{"formula": "CdAg3", "sg": "Pm-3m", "xc": "MS-PBEl", "volume [Å³ per atom]": 18}
{"formula": "Zr4NiGaN2", "sg": "P-6m2, no. 187", "case": "(0001) biaxial strain, ε = -1.5%", "xc": "MACE-MPA-0 (machine-learned potential)", "volume [Å³ per atom]": 15}
{"formula": "IrGe2", "sg": "Fm-3m, no. 225", "xc": "LAK", "volume [Å³ per atom]": 18}
{"formula": "Ba2ZnSn", "sg": "Imm2, no. 44", "xc": "HSE06", "volume [Å³ per atom]": 34}
{"formula": "Pt3SSe5", "sg": "P31m", "xc": "vdW-DF3-opt1", "volume [Å³ per atom]": 20}
{"formula": "AgSn2Sb", "sg": "R-3m, no. 166", "case": "(0001) biaxial strain, ε = -1%", "xc": "r2SCAN", "volume [Å³ per atom]": 26}
{"formula": "TaNbCN", "sg": "C2/m", "xc": "MACE-MPA-0 (machine-learned potential)", "volume [Å³ per atom]": 11}
{"formula": "MnFe2Ga", "sg": "P4/mmm, no. 123", "xc": "PET-OMat-S (machine-learned potential)", "volume [Å³ per atom]": 12}
{"formula": "La6Sb3PSe2", "sg": "C2/m, no. 12", "xc": "PBEsol", "volume [Å³ per atom]": 30}
{"formula": "chalcopyrite ZnGeP2", "case": "(110) biaxial strain, ε = -1%", "xc": "vdW-DF2", "volume [Å³ per atom]": 22, "experiment": "unstrained ZnGeP2 (I-42d): volume 20.05 Å³/atom (diffraction)"}
{"formula": "CdI2-type NiO2", "case": "[1-100] axis strained uniaxially by -0.8%", "xc": "r2SCAN+rVV10", "volume [Å³ per atom]": 10}
{"formula": "Zn2InBi2", "sg": "I4/mmm, no. 139", "xc": "PET-OMAD-S (machine-learned potential)", "volume [Å³ per atom]": 25}
{"formula": "BaPbTe2", "sg": "P4/mmm", "xc": "PBEsol", "volume [Å³ per atom]": 38}
{"formula": "In3TiCu2O6", "sg": "C2/m, no. 12", "xc": "PBEsol", "remark": "doubtful", "volume [Å³ per atom]": 14}
{"formula": "Pd7PbP2", "sg": "I4/mmm, no. 139", "case": "(001) biaxial strain, ε = +2.4%", "xc": "PBEsol", "volume [Å³ per atom]": 16}
{"formula": "Cs2MgClI3", "sg": "Immm, no. 71", "xc": "PBEsol", "volume [Å³ per atom]": 40}
{"formula": "TiIrSi", "sg": "Pnma, no. 62", "case": "[001] axis strained uniaxially by +0.5%", "xc": "PBEsol", "volume [Å³ per atom]": 14}
{"formula": "Zn5Ir6Al", "sg": "Immm", "xc": "SevenNet-0 (machine-learned potential)", "volume [Å³ per atom]": 14}
{"formula": "Ni9InSn2", "sg": "P-6m2", "xc": "PET-OMat-S (machine-learned potential)", "volume [Å³ per atom]": 14}
{"formula": "Sc2W2BC2", "sg": "P1, no. 1", "case": "(001) biaxial strain, ε = -1.6%", "xc": "SevenNet-l3i5 (machine-learned potential)", "volume [Å³ per atom]": 13}
{"formula": "Hf4Ru5Ga", "sg": "P4/mmm", "xc": "r2SCAN+SOC", "volume [Å³ per atom]": 16}
{"formula": "CuCr5Se8", "sg": "F-43m, no. 216", "case": "(001) biaxial strain, ε = -1.2%", "xc": "PBEsol", "volume [Å³ per atom]": 20}
{"formula": "C10H6F2N4", "sg": "P-1, no. 2", "xc": "HSE06+D3", "volume [Å³ per atom]": 10, "experiment": "volume 10.78 Å³/atom (293 K, diffraction)"}
{"formula": "MgCd4Zn2Te7", "sg": "Imm2, no. 44", "case": "[100] axis strained uniaxially by +2%", "xc": "PET-MAD-S 1.6 (machine-learned potential)", "volume [Å³ per atom]": 33}